Crystal & Space group & Case & Theory & Result & observed \\
\hline
Li2CaMgC4N2 & Cm, #8 & spin polarisation off & r2SCAN & formation energy -0.4 eV per atom & - \\
half-Heusler TiNiSi & - & - & PBE & volume 14 Å³ per atom & TiNiSi (Pnma): volume = 13.19 Å³/atom (diffraction) \\
B33 TiNi & Cmcm, #63 & - & r2SCAN & shear modulus 45 GPa; Young's modulus 123 GPa & TiNi (phase not stated): shear modulus = 27 GPa (parent (austenite) phase); TiNi (phase not stated): Young's modulus = 82 GPa \\
Li5Te2Cl & P3m1 & - & HSEsol & computed least direct gap 3.50 eV; density 3.05 g/cm³; energy above competing phases 46 meV/atom & - \\
CoO2 & I41/amd, #141 & - & r2SCAN & density 5.30 g/cm³; energy above competing phases 170 meV/atom; cohesive energy 4.42 eV/atom; states at Fermi level 0.31 per eV per atom & - \\
LaPt3Be2 & P6/mmm, #191 & - & PBEsol & volume 15 Å³ per atom & - \\
Ca12Mg7 & Im-3, #204 & - & r2SCAN & magnetic moment 0.0 μB per atom & - \\
Cs2HgS & Fm-3m, #225 & - & PBE & computed least direct gap 1.85 eV & - \\
Mg(BrO3)2 & P21/c & - & r2SCAN & volume 15 Å³ per atom & - \\
UPdSb & P63mc & - & r2SCAN+rVV10 & density 11.18 g/cm³; energy above competing phases -44 meV/atom; cohesive energy 5.14 eV/atom; states at Fermi level 0.19 per eV per atom & - \\
K2Fe3CuAs4 & Ibam, #72 & - & r2SCAN+rVV10 & volume 21 Å³ per atom & - \\
TiTc2Al & Fm-3m, #225 & - & r2SCAN & volume 14 Å³ per atom & - \\
PbMnCl6 & R-3, #148 & - & r2SCAN+U & formation energy -1.1 eV per atom & - \\
Rh5Ir4B & P-6m2, #187 & - & r2SCAN & volume 13 Å³ per atom & - \\
LiCr2F6 & P42nm & - & r2SCAN+U & density 3.66 g/cm³; energy above competing phases 17 meV/atom & - \\
BeCr2O7 & P42/m, #84 & spin polarisation off & r2SCAN+U & formation energy -1.8 eV per atom & - \\
Be2SiO4 & I-42d, #122 & - & HSE06 & computed least direct gap 8.13 eV & Be2SiO4 (R-3): band gap = 8.5 eV (single crystal, 300 K, estimate from VUV reflection and luminescence excitation spectra) \\
Na2Ir3CuB4 & C2, #5 & - & PBE & volume 14 Å³ per atom & - \\
LaAgSeI2 & R-3m, #166 & - & r2SCAN+rVV10 & magnetic moment 0.0 μB per atom & - \\
layered perovskite K2SrTa2O7 & - & - & r2SCAN+rVV10 & volume 14 Å³ per atom & volume = 14.42 Å³/atom (diffraction) \\
PbZr2SnO6 & R3m & - & r2SCANh & volume 15 Å³ per atom & - \\
BaHf(BO3)2 & R-3m & - & r2SCANh & computed band gap 5.8 eV & - \\
Na4TiSe4 & P-421c, #114 & - & r2SCAN & magnetic moment 0.0 μB per atom & - \\
Ti2FeNiSb2 & P-4m2, #115 & - & HSE06 & computed least direct gap 1.19 eV & - \\